First-principles data

Crystal	Space group	System	Theory	Result	experiment
GeSiCSn	C2	-	DFT (r2SCAN)	lattice constant a 7.437 Å; lattice constant b 10.38 Å; lattice constant c 5.165 Å; density 5.359 g/cm³; mean distance to the nearest neighbour 2.136 Å; mean distance from Ge to its 4 nearest neighbours 2.491 Å	-
tetragonal AgS2Y	P-42_1m	-	hybrid DFT (HSE06)	lattice constant a 6.546 Å; lattice constant c 4.093 Å; density 4.940 g/cm³; mean distance to the nearest neighbour 2.635 Å; shortest distance between two atoms 2.596 Å	-
monoclinic AlIn7PSb7	Pm	Hg-on-In substitution (site 6 of 7), 7.14% Hg substitution	DFT (PBEsol)	lattice constant a 6.599 Å; lattice constant b 5.618 Å; lattice constant c 10.98 Å; mean distance from the doped site to its 10 nearest neighbours 3.295 Å; change in volume per atom -0.413 %	-
beta-mercuric sulfide	F-43m	Ti-on-Hg substitution, 1 out of 27	DFT (r2SCAN)	lattice constant a 5.930 Å; mean distance from the doped site to its 4 nearest neighbours 2.345 Å; change in volume per atom 0.027 %	-
trigonal BeSeTe2Zn2	P3m1	-	hybrid DFT (HSE06)	lattice constant a 4.122 Å; lattice constant c 10.10 Å; density 5.294 g/cm³; mean distance to the nearest neighbour 2.439 Å; shortest distance between two atoms 2.218 Å	-
orthorhombic dimolybdenum carbide	-	-	DFT (r2SCAN)	lattice constant a 4.729 Å; lattice constant b 6.043 Å; lattice constant c 5.211 Å; density 9.095 g/cm³; mean distance to the nearest neighbour 2.096 Å; shortest distance between two atoms 2.096 Å	a = 4.733, b = 6.029, c = 5.205 Å (orthorhombic beta phase, 300 K, Pbcn setting, powder XRD, on the paper's own axes), density = 9.18 g/cm³ (β, orthorhombic)
orthorhombic Rh5V3	Amm2	-	DFT (r2SCAN)	lattice constant a 4.296 Å; lattice constant b 5.403 Å; lattice constant c 9.286 Å; density 10.28 g/cm³; mean distance to the nearest neighbour 2.620 Å; mean distance from Rh to its 12 nearest neighbours 2.673 Å	a = 4.32, b = 5.42, c = 9.276 Å (on the paper's own axes)
Ca2AgBiS4	P2/m	-	hybrid DFT (HSE06)	lattice constant a 6.908 Å; lattice constant b 4.039 Å; lattice constant c 6.971 Å; density 4.753 g/cm³; mean distance to the nearest neighbour 2.819 Å; mean distance from Bi to its 6 nearest neighbours 2.822 Å	-